Calculated properties

crystal; space group; observed; functional; average volume per atom [Å3/atom]
monoclinic Ga₆InP₄Sb₃; Cm; -; WC; 24
tetragonal AgZn₂Au; P4/mmm; AgZn2Au (Fm-3m): volume 15.60 Å³/atom (diffraction); DFT (PBEsol); 15
tetragonal TiNi₅Co; I4mm; -; DFT (r2SCAN); 11
NaLiWO4; I-4; -; DFT (r2SCAN); 16